Calculated properties

## CaZnPH in Cmc2₁, No. 36
evGW0@r2SCAN results
computed VBM–CBM gap: 2.00 eV

## Zr₃Se₄Te₂ in C2/m, No. 12, isolated sheet, 2 layers thick
HSE06+D3(BJ) results
computed VBM–CBM gap: 0.40 eV

## Yb-Cu-Bi compound YbCuBi in P6₃mc, No. 186
DFT-HSE06 results
computed VBM–CBM gap: 0.00 eV

## Mg-Tl compound Mg₂Tl in P6̄2m, No. 189, (101̄0) facet, 7.0-Å-thick slab
DFT-HSE06 results
computed VBM–CBM gap: 0.00 eV

## Mg-Ag-Cu compound MgAg₂Cu in Fm3̄m, No. 225, (110) facet, 8.9-Å-thick slab
DFT-HSE06 results
computed VBM–CBM gap: 0.00 eV

## CsRbSb₂S₄ in C2, No. 5
DFT-HSE06 results
computed VBM–CBM gap: 2.60 eV

## Hf-Pt-Ni-Al compound Hf₃Pt₂NiAl₃ in P6̄2m, No. 189
HSEsol results
computed VBM–CBM gap: 0.00 eV

## Y2FeC2 in C2/m
HSE12s results
computed VBM–CBM gap: 0.00 eV

## SnSiGe2 in Imm2, (110) surface, 3.9 Å film, hydrogen-capped
DFT-r2SCAN results
computed VBM–CBM gap: 3.16 eV

## tellurium trioxide in R3̄c, No. 167
DD-PBE0 results
computed VBM–CBM gap: 3.20 eV
lab value: optical gap 3.1 eV (at an unstated temperature, by diffuse reflectance)

## Mg-Fe-Ga compound Mg₂FeGa₃ in P6₃/mmc, No. 194
DFT-HSE06 results
computed VBM–CBM gap: 0.00 eV

## Ag4TeO5 in I4/m, (001) surface, 3.9 Å film
HISS results
computed VBM–CBM gap: 2.37 eV

## Cu₂HgGeS₃Te(010) slab in Cm, No. 8, 7.9-Å-thick slab
DFT-PBEsol results
computed VBM–CBM gap: 1.24 eV

## Ti2VGe2 in P4/mbm, (101) surface, 9.3 Å film
DFT-HSE06 results
computed VBM–CBM gap: 0.00 eV

## Mo-Rh-Zn compound MoRh₃Zn₂ in P4/mmm, No. 123
DFT-HSE06 results
computed VBM–CBM gap: 0.00 eV

## Nb-W-Mo compound Nb₃W₂Mo in P4mm, No. 99
DFT-r2SCAN results
computed VBM–CBM gap: 0.00 eV